DFT results

In the lab, PbI2 (P63mc) shows a band gap of 2.54 eV (nanostructure, 6 nm, 4 K, band-edge exciton photoluminescence peak wavelength). We ran optB86b-vdW on 4H-PbI2 and found that its theoretical least direct gap is 2.17 eV.
We ran r²SCAN+rVV10, for the best-conducting or the mean polarisation on the cesium copper selenide CsCu4Se3 in P4/mmm and found that its energy of the lowest plasmon for the best-conducting or the mean polarisation is 1.03 eV.
We ran r²SCAN, static, by perturbation theory on RbAu(IO3)4 in C2 and found that its static d for like polarisations in the best direction is 11.90 pm/V and its powder's static d is 8.09 pm/V.
We ran r²SCAN on the Sc-Fe-Al compound ScFeAl5 in P4/mmm and found that its root-mean-square Fermi velocity is 3.61 10⁵ m/s.
When LaSb2O4Cl in P4/mmm is calculated with r²SCAN, the volume is 16.8 Å³/atom.
We ran r²SCAN on InZrTaN4 in Ima2 and found that its formation energy is -1.11 eV/atom.
When the scandium zirconium arsenide Sc2ZrAs in I-4 is calculated with r²SCAN, the density is 5.07 g/cm³, the energy above competing phases is 6 meV/atom, the cohesive energy is 4.98 eV/atom and the states at Fermi level is 0.83 per eV per atom.
When LiSnAsTe in Pmn2_1 is calculated with GGA-PBEsol, the volume is 28.8 Å³/atom.
When the mercury bromide Hg2Br in C2/m (start: r²SCAN) is calculated with G₀W₀@r²SCAN, the least direct gap by G0W0 from r2SCAN is 1.25 eV and the excess of the least direct gap over the band gap by G0W0 from r2SCAN is 0.44 eV.
We ran r²SCANh on NaCaTi2VSiO10 in P1 and found that its theoretical least direct gap is 4.23 eV and its density is 3.48 g/cm³.
We ran HSE06 on RbHgGeF6 in C2/m and found that its formation energy is -2.45 eV/atom.
As measured, LuSi (Cmcm) has a density of 8.461 g/cm³ (X-ray). We ran LDA on the lutetium silicide LuSi in Cmcm and found that its density is 8.97 g/cm³ and its states at Fermi level is 0.45 per eV per atom.